Calculated properties

Zr2VGa3 (space group R-3m, no. 166); PET-OMat-S (machine-learned potential) (remark: without LO-TO splitting); highest phonon wavenumber at q = 0 (without LO–TO splitting): 345 cm-1
MgMoCu2 (space group P4/mmm, no. 123); PBEsol (remark: doubtful); ρ_ph(300 K) in the ab plane: 9.636 μΩ-cm; phonon contribution to the c-axis resistivity at 300 K: 26.24 μΩ-cm; λ_ep: 0.413; 300 K electron mean free path: 10.81 nm
MgZn3O4 (space group Cmmm); PET-MAD-S 1.6 (machine-learned potential); mean phonon thermal conductivity κ_ph at a temperature of 300 K: 9.953 W m⁻¹ K⁻¹; average lattice thermal conductivity of the isotopically pure crystal at 300 K: 10.09 W m⁻¹ K⁻¹
L21 TiCo2Ge; SCAN; magnetic moment: 0.50 μB per atom; vs measured: saturation moment per atom = 0.485 μB (L2_1 Heusler, 5 K, SQUID magnetometry)
RbAu3Se2 (space group P-3m1, no. 164); mBEEF; E_form: -0.57 eV/atom
Mg2Ag6B (space group Fm-3m, no. 225); rSCAN; density of states within about 0.2 eV of the Fermi energy: 0.238 states/eV per atom
Mn3Co4Ge (space group I4/mmm, no. 139); PBEsol; magnetic moment: 1.62 μB per atom
K5CuO2Te (space group P4/mmm, no. 123); PET-MAD-S 1.6 (machine-learned potential) (remark: without LO-TO splitting); highest phonon wavenumber at q = 0 (without LO–TO splitting): 630 cm-1
Na2PbSnCl6 (space group R3, no. 146), -2% axial strain in the [0001] direction; r2SCAN; ε(0): 17.4
RaCaSe2 (space group R-3m, no. 166); PBEsol (remark: without LO-TO splitting); highest phonon wavenumber at q = 0 (without LO–TO splitting): 199 cm-1
MgBi2O6 (space group P42/mnm), +1% biaxial strain in the (001) plane, other dimensions held; AM05; ΔE vs. the undeformed cell: 1.780 meV/atom; average in-plane stress (σ_xx + σ_yy)/2 (tensile > 0): 2.552 GPa
Y2BiO2 (space group I4/mmm, no. 139), under biaxial strain of +2.4% in the (100) plane, other dimensions fixed; r2SCAN; lowest zone-center optical phonon frequency (negative if imaginary): 45.14 cm-1
TiZr2Mo (space group Fm-3m, no. 225); PBEsol; volume per atom: 18.6 Å^3/atom
In2TiF6 (space group C2/m, no. 12), under +4.5% shear between [001] and [010]; PET-MAD-S 1.6 (machine-learned potential); ΔE vs. the undeformed cell: 0.210 meV/atom; shearing stress: 0.062 GPa
CaZn2Al2 (space group P4/mmm, no. 123); HSE06; elastic stiffness constant C33: 107.3 GPa; elastic stiffness constant C44: 57.49 GPa; Voigt-Reuss-Hill Poisson ratio ν_VRH: 0.190; isotropic aggregate V_P: 5.789 km/s; S-wave velocity of the polycrystalline material: 3.581 km/s; Debye temperature from elastic wave velocities: 436.7 K
In3Al2N3As2 (space group R3m, no. 160); PBEsol; lowest zone-center optical phonon frequency (negative if imaginary): 27.50 cm-1